First-principles data

| formula | symmetry | system | method | remark | result | measured |
|---|---|---|---|---|---|---|
| VWNbO6 | Cm | - | revPBE | - | electronic density of states near the Fermi level (within about 0.2 eV) 0.474 states/eV per atom; spin polarization near the Fermi level 13.78 %; maximum site-projected spin moment 1.374 μ_B | - |
| BaSrZr2O6 | No. 38 | - | SevenNet-0 (machine-learned potential) | without LO-TO splitting | highest optical phonon frequency at Γ 737 cm⁻¹ | - |
| CaMg2Sb2 | No. 164 | ε_[11-20] = +0.5%, uniaxial | PBE | - | length of lattice vector a 4.690 angstrom; unit cell dimension c 7.574 angstrom; crystal density 3.812 g/cm^3; average nearest-neighbor distance 2.950 angstrom; shortest center-to-vertex distance in the Ca coordination polyhedron 3.275 angstrom; longest Ca–X distance (X = first-shell neighbor) 3.285 angstrom | unstrained CaMg2Sb2 (Al2CaSi2 type, P-3m1): density 3.95 g/cm³ (direct density measurement); unstrained CaMg2Sb2 (CaAl2Si2 type, trigonal, P-3m1): a = 4.66, c = 7.58 Å (literature diffraction) |
| Al6PAs5 | No. 156 | - | MACE-MPA-0 (machine-learned potential) | - | shear modulus (VRH average) 35.18 GPa; Young's modulus (Voigt–Reuss–Hill average) 92.85 GPa; elastic stiffness c11 133.1 GPa; elastic stiffness c12 66.12 GPa; elastic stiffness c13 52.88 GPa; elastic stiffness c33 163.3 GPa | - |
| La5Pb3Cl | No. 193 | - | LDA | doubtful: it includes the strain energy of another functional's geometry | ΔH_f -1.05 eV per atom | - |
| GaN (gallium nitride) | - | (11-20) plane strained biaxially by -3% | Stillinger-Weber (force field) | - | average volume per atom 11.1 Å^3/atom | unstrained GaN (P63mc): volume 11.52 Å³/atom (diffraction) |
| ordered Si0.5Sn0.5 | No. 164 | - | r2SCAN+rVV10 | - | electronic density of states near the Fermi level (within about 0.2 eV) 0.267 states/eV per atom; average electron speed at the Fermi level 4.356 10⁵ m/s | - |
| Ba4PdO6 | No. 167 | (10-10) plane strained biaxially by +0.8% | PBE | doubtful | m_e* 2.38 m0 | - |
| BaTiO2S | No. 25 | - | LDA | doubtful | m_e* 0.48 m0 | - |
| TiMo | R-3m | - | PBE | - | ΔH_f 0.18 eV per atom | - |
| ordered InP0.5As0.5 | No. 31 | - | r²SCAN | - | length of lattice vector a 4.249 angstrom; lattice parameter b 8.503 angstrom; unit cell dimension c 5.996 angstrom; crystal density 5.144 g/cm^3; average nearest-neighbor distance 2.578 angstrom | - |
| Sc2RuBiO6 | No. 146 | - | PBE | - | average volume per atom 12.8 Å^3/atom | - |
| AlPO4 (aluminum phosphate) | No. 4 | (010) plane strained biaxially by +3% | MACE-MPA-0 (machine-learned potential) | - | average volume per atom 17.4 Å^3/atom | unstrained AlPO4 (P3121): volume 12.89 Å³/atom (diffraction) |
| GaAlAsSb | No. 156 | - | SevenNet-0+D3(BJ) (machine-learned potential) | - | shear modulus (VRH average) 19.55 GPa; Young's modulus (Voigt–Reuss–Hill average) 52.54 GPa; elastic stiffness c11 85.88 GPa; elastic stiffness c12 42.55 GPa; elastic stiffness c13 38.10 GPa; elastic stiffness c33 95.78 GPa | - |
| In2Ga3AlAs6 | Cm | - | r²SCAN | - | average volume per atom 24.6 Å^3/atom | - |
| CdZn3S3Se | No. 160 | ε_[0001] = -1%, uniaxial | PBEsol | - | strain energy 0.728 meV/atom; stress along the uniaxial loading direction (positive for tension) -0.959 GPa | - |